Simulation summary

BeTe (space group F-43m) by r2SCAN, of the electrons alone, at long wavelengths -> double refraction 0.000, refractive index n 2.627 [measured: refractive index = 2.65 (at 589 nm)]
YCuAs2 (space group P4/nmm) by r2SCAN+rVV10 -> average volume per atom 18.5 Å3/atom [measured: volume = 18.67 Å³/atom (293 K, diffraction)]